Calculated properties

crystal & symmetry & system & observed & functional & remark & result \\
\hline
LiMg2Zn & Fm-3m, No. 225 & - & - & r2SCAN & - & density 2.837 g/cm³; mean distance to the nearest neighbour 2.843 Å; lattice constant a 6.567 Å; mean distance from the Zn site to its 8 nearest neighbours 2.843 Å \\
Sn5ZnO6 & Pmm2 & -2% uniaxial strain along [010] & - & HSE06@PBE & - & calculated band gap 0.4 eV \\
InSbSe3 & R3m & - & InSbSe3 (Pnma): band gap 0.92 eV (optical measurement) & HSE06 & - & calculated smallest direct gap 0.719 eV \\
SbNbC2 & - & two-dimensional (2D) nanosheet, -2.4% in-plane uniaxial strain perpendicular to the shortest lattice vector & - & PBEsol & - & mean distance to the nearest neighbour 2.074 Å; height between the outermost atoms 3.678 Å; shortest distance from Nb to its first shell of neighbours 2.001 Å; longest distance from Nb to its first shell of neighbours 2.103 Å; transverse strain in the plane 1.063 % \\
BC2N & Pmm2 & - & - & AM05 & - & volume 6 Å³ per atom \\
HfZrTi2Mo8 & P3m1 & - & - & PBE & - & density of states within about 0.4 eV of the Fermi level 0.769 states/eV per atom \\
CoAl6 & I4/mmm & - & - & LDA & doubtful: it includes the strain energy of another functional's geometry & formation energy -0.2 eV per atom \\
CrPb2O5 & C2/m, No. 12 & +1.6% uniaxial strain parallel to [100] & - & r2SCAN & without LO-TO splitting & highest zone-center phonon 906 cm⁻¹ \\
ordered ZnS0.6Se0.2Te0.2 & R3m, No. 160 & -3.6% (0001) biaxial strain, out-of-plane dimension fixed & - & PBE & - & energy relative to the unstrained cell 29.41 meV/atom; mean in-plane stress, positive in tension -6.025 GPa \\
Au2In & P63/mmc, No. 194 & under 10 GPa & - & PBE & - & volume 18 Å³ per atom \\
Ti3NbB4 & Pm, No. 6 & - & - & MACE-MPA-0 (machine-learned potential) & - & bulk modulus 228 GPa \\
ordered MgGe0.5Si0.5N2 & Pc, No. 7 & [100], [010] shear strain component = +3% & - & r2SCAN & - & calculated smallest direct gap 4.244 eV \\
ordered InTe0.5Se0.5 & - & two-dimensional (2D) nanosheet & - & HSE06@PBE & - & calculated band gap 1.8 eV \\
Sn4PbGeTe6 & C2/m, No. 12 & - & - & PBE & doubtful: it includes the strain energy of another functional's geometry & formation energy -0.3 eV per atom \\
TiW & Cmmm, No. 65 & +2% (001) biaxial strain, out-of-plane dimension fixed & - & PBEsol & without LO-TO splitting & highest zone-center phonon 217 cm⁻¹ \\
ordered AlP0.6As0.4 & R3m, No. 160 & - & - & PET-OMat-S (machine-learned potential) & - & volume 22 Å³ per atom \\